Within r2SCAN+U, trigonal LiMnVF6 (P321) is found to have a volume of 11.3 Å³ per atom. Experiment gives it a volume of 11.32 Å³/atom (293 K, diffraction).